{"compound": "strontium dialuminate", "space_group": "C2/c, No. 15", "system": "(1 0 0) facet", "method": "DFT (r2SCAN)", "ionization potential [eV]": 5.47}
{"compound": "KSi3As3", "space_group": "Pbam, No. 55", "method": "DFT (r2SCAN)", "bulk modulus [GPa]": 30}
{"compound": "ScLiSb", "space_group": "P4/nmm, No. 129", "method": "DFT (r2SCAN)", "bulk modulus [GPa]": 57}
{"compound": "ZnNa2S2", "space_group": "Ibam, No. 72", "method": "DFT (r2SCAN)", "shear modulus [GPa]": 16, "Young's modulus [GPa]": 41}
{"compound": "Al8Co2Fe", "space_group": "Immm, No. 71", "method": "DFT (r2SCAN)", "energy of formation [eV per atom]": -0.28}
{"compound": "Mn12Ge4N3", "space_group": "P4/m, No. 83", "method": "DFT (r2SCAN)", "bulk modulus [GPa]": 84}
{"compound": "RbCaPO4", "space_group": "P21/m", "method": "DFT (r2SCAN)", "volume [Å³ per atom]": 15.9}
{"compound": "TiBe", "space_group": "Pm-3m", "method": "DFT (r2SCAN)", "density [g/cm³]": 3.76, "energy above competing phases [meV/atom]": 27, "cohesive energy [eV/atom]": 4.40, "states at Fermi level [per eV per atom]": 0.24}
{"compound": "Mo4Bi2SrO16", "space_group": "C2/c, No. 15", "method": "r2SCAN+rVV10", "energy of formation [eV per atom]": -2.17}
{"compound": "chalcopyrite silver aluminum diselenide", "space_group": "I-42d, No. 122", "method": "HSE06+D3", "volume [Å³ per atom]": 23.7, "expt.": "volume 23.83 Å³/atom (diffraction)"}
{"compound": "cotunnite-type calcium dihydride", "space_group": "Pnma, No. 62", "method": "DFT (r2SCAN)", "net moment [μB per atom]": 0.00}
{"compound": "V4O5F7", "space_group": "P1", "method": "r2SCAN+U", "shear modulus [GPa]": 49, "Young's modulus [GPa]": 100}
{"compound": "TlDyS2", "space_group": "R-3m", "method": "G0W0@r2SCAN", "remark": "4f levels left out", "theoretical excess of the least direct gap over the band gap by G0W0, before the exciton [eV]": 1.17}
{"compound": "In2Zn5Te8", "space_group": "P2, No. 3", "method": "G0W0 with spin-orbit coupling", "theoretical band gap [eV]": 1.75}
{"compound": "FeMoSi", "space_group": "Pnma, No. 62", "system": "(2 1 0) facet", "method": "DFT (r2SCAN)", "work function [eV]": 4.77}
{"compound": "TiSc2O5", "space_group": "Cmc21, No. 36", "method": "G0W0@r2SCAN, before the exciton", "theoretical band gap by G0W0, before the exciton [eV]": 5.52}
{"compound": "CoMn2Ge", "space_group": "I-4m2, No. 119", "system": "(1 0 1) facet", "method": "DFT (r2SCAN)", "surface energy [J/m²]": 1.80}
{"compound": "Al9Ni3Gd", "space_group": "R32, No. 155", "method": "DFT (r2SCAN)", "energy of formation [eV per atom]": -0.54}
{"compound": "Al5IrZr", "space_group": "P4/mmm, No. 123", "method": "DFT (r2SCAN)", "shear modulus [GPa]": 79, "Young's modulus [GPa]": 197}
{"compound": "Co2Fe3", "space_group": "R-3m, No. 166", "method": "DFT (r2SCAN)", "largest atomic moment [μB]": 3.00, "magnetisation [T]": 2.47, "size of the spin polarisation at Fermi level [%]": 38, "lead of parallel spins over the best other order [meV per magnetic atom]": 231, "expt.": "Co2Fe3 (Im-3m): saturation magnetisation 2.45 T (film, electrodeposited with 3 g/L reducer additive, unannealed, under 0.8% boron, VSM)"}
{"compound": "Pb2Na13", "space_group": "P-1, No. 2", "system": "(1 1 0) facet", "method": "DFT (r2SCAN)", "work function [eV]": 2.44}
{"compound": "Ca6N3HBr2", "space_group": "P-3m1, No. 164", "method": "hybrid DFT (HSE06)", "theoretical band gap [eV]": 3.31}
{"compound": "Mn2VO7P", "space_group": "Cm, No. 8", "method": "the RPA on the spins' coupling (on r2SCAN+U's orbitals)", "remark": "too small to rank the orders", "lead of parallel spins by the RPA [meV per magnetic atom]": -2}
{"compound": "TaHfC2", "space_group": "R-3m, No. 166", "method": "DFT (r2SCAN)", "logarithmic mean energy of the phonons that couple in r2SCAN [meV]": 27.9, "London penetration depth without defects in r2SCAN [nm]": 38, "coherence length without defects in r2SCAN [nm]": 200, "spread of the superconducting gap over the Fermi surface in r2SCAN [%]": 31, "product of λ and the phonons' mean square energy in r2SCAN [meV²]": 1215}